| formula | symmetry | case | theory | remark | V/N [A^3/atom] | measured |
|---|---|---|---|---|---|---|
| NiSi₂ | Fm3̄m | - | RPBE | - | 13.6 | volume = 13.17 Å³/atom (diffraction) |
| double perovskite Sr₂AlSbO₆ | - | at 5 GPa | PET-OMAD-S (machine-learned potential) | - | 11.4 | - |
| ordered NiGa₀.₅Al₀.₅ | Fm3̄m | - | DFT (PBEsol) | - | 11.8 | - |
| D023 ZrAl3 | I4/mmm | - | PET-MAD-S 1.6 (machine-learned potential) | - | 17.3 | volume = 17.26 Å³/atom (diffraction) |
| L12 Ni3Mn | Pm-3m | - | r2SCAN meta-GGA | - | 11.2 | volume = 11.60 Å³/atom (diffraction) |
| Pd₃Si₂ | P6̄m2 | - | LAK | doubtful: it relaxed to a cell whose proportions differ from the given one's by over 8% | 16.3 | - |
| AuGaGeTe₄ | C2 | - | DFT (PBE) | - | 31.8 | - |
| ordered Hf₀.₂₅Ti₀.₇₅O₂ | Immm | (001)-plane biaxial strain: +3.6% | PET-MAD-S 1.6 (machine-learned potential) | - | 11.6 | - |